PBEsol gives SrCaCd₂ intermetallic [Fm-3m] (in the SrCaAg₂ lattice) (remark: without LO-TO splitting) a highest-frequency Γ mode without LO–TO splitting of 175 1/cm. r2SCAN gives VCrNi₈ intermetallic [P4/m] (remark: without LO-TO splitting) a highest-frequency Γ mode without LO–TO splitting of 283 1/cm. HISS gives CrAl₃ intermetallic [I4/mmm] (remark: not the ground state; doubtful; without LO-TO splitting) a highest-frequency Γ mode without LO–TO splitting of 326 1/cm. LDA predicts that Ga3AlP2Sb2 [R3m] (remark: without LO-TO splitting) has a highest-frequency Γ mode without LO–TO splitting of 434 1/cm. GFN1-xTB (tight binding) gives α-Ti [P6₃/mmc] (remark: without LO-TO splitting) a highest-frequency Γ mode without LO–TO splitting of 303 1/cm. PBEsol gives SrPtMg2Si [I4mm] (remark: without LO-TO splitting) a highest-frequency Γ mode without LO–TO splitting of 330 1/cm. r2SCAN predicts that the lithium strontium zinc fluoride LiSrZnF₆ [P312] (ε_biax = +1.5% in the (0001) plane) (remark: without LO-TO splitting) has a highest-frequency Γ mode without LO–TO splitting of 461 1/cm. SevenNet-0 (machine-learned potential) predicts that CsCl-type CuTi (remark: without LO-TO splitting) has a highest-frequency Γ mode without LO–TO splitting of 175 1/cm. LDA predicts that SiGe [Fmmm] (at a pressure of 1 GPa) (remark: without LO-TO splitting) has a highest-frequency Γ mode without LO–TO splitting of 498 1/cm. Measurements on Si0.5Ge0.5 (diamond-type random alloy, Fd-3m) find a highest zone-centre phonon of 490 cm⁻¹ (film, 300 K, Raman scattering). rVV10 gives the palladium tin selenide Pd₅SnSe₂ [I4/mmm] (ε_biax = +1.5% in the (001) plane) (remark: without LO-TO splitting) a highest-frequency Γ mode without LO–TO splitting of 199 1/cm. r2SCAN predicts that the calcium carbide Ca₂C₃ [Pnnm] (remark: without LO-TO splitting) has a highest-frequency Γ mode without LO–TO splitting of 1686 1/cm. PBEsol predicts that the barium zinc antimonide Ba₃Zn₂Sb₄ [C2/m] (remark: without LO-TO splitting) has a highest-frequency Γ mode without LO–TO splitting of 176 1/cm. PET-OMat-S+D3(BJ) (machine-learned potential) gives the scandium gallium aluminum nitride Sc₂GaAlN₄ [C2/m] (remark: without LO-TO splitting) a highest-frequency Γ mode without LO–TO splitting of 663 1/cm. r2SCAN gives RhPdCuAl intermetallic [F-43m] (+3% biaxial strain parallel to (111), zero out-of-plane strain) (remark: without LO-TO splitting) a highest-frequency Γ mode without LO–TO splitting of 278 1/cm. r2SCAN gives the magnesium manganese mercury telluride MgMn₂Hg₂Te₅ [Imm2] (remark: not the ground state; without LO-TO splitting) a highest-frequency Γ mode without LO–TO splitting of 268 1/cm. MACE-MPA-0+D3(BJ) (machine-learned potential) predicts that the cadmium gallium oxide Cd₂Ga₂O₅ [R3m] (remark: without LO-TO splitting) has a highest-frequency Γ mode without LO–TO splitting of 564 1/cm.